Simulation summary

Calculations on a (100) slab of Cu2GeSe2Te (Imm2) (film thickness 8.1 Å) with SCAN+rVV10 (remark: doubtful: the gap is so narrow that the bands may be crossed or inverted) yield a theoretical VBM–CBM gap of 0.0 eV. With r2SCAN meta-GGA, we obtain for the (001) surface of La2NiS (Cmcm) (4.1 Å film) a theoretical VBM–CBM gap of 0.0 eV. With HSE06 hybrid DFT, we obtain for a film with its surfaces parallel to the (100) planes of Ti2PtNi2 (~10 Å thick, indexed on the ordered crystal's axes) a theoretical VBM–CBM gap of 0.0 eV. With HSE06 hybrid DFT, we obtain for Rb2CdCl2Br2 (I4/mmm) a theoretical VBM–CBM gap of 4.0 eV. With GGA-PBEsol, we obtain for a (010) slab of InGaBP3 (Cm) (film thickness 7.3 Å) a theoretical VBM–CBM gap of 0.7 eV. Calculations on the (001) surface of CaCo4In6 (I-42m) (14.3 Å film) with HISS yield a theoretical VBM–CBM gap of 0.0 eV. Calculations on Cu2RuBr6 (R-3) with HSE06 hybrid DFT yield a theoretical VBM–CBM gap of 0.0 eV. With HSE06+D3, we obtain for Hf3S3Se2Te (R3) a theoretical VBM–CBM gap of 1.0 eV. Calculations on the (10-10) surface of Cs2SnCl6 (P-3m1) (6.2 Å film) with DFT-LDA yield a theoretical VBM–CBM gap of 2.7 eV. In the lab, bulk Cs2SnCl6 (Fm-3m) shows an optical gap of 4.89 eV (powder, diffuse reflectance). Calculations on the (010) surface of BaN6 (P21/m) (6.5 Å film) with HISS yield a theoretical VBM–CBM gap of 5.4 eV. With HSEsol, we obtain for Nb6CuPb (Pm-3) a theoretical VBM–CBM gap of 0.0 eV. Calculations on Ba2Cu3O5 (Cmmm) with HSE06 hybrid DFT yield a theoretical VBM–CBM gap of 0.0 eV.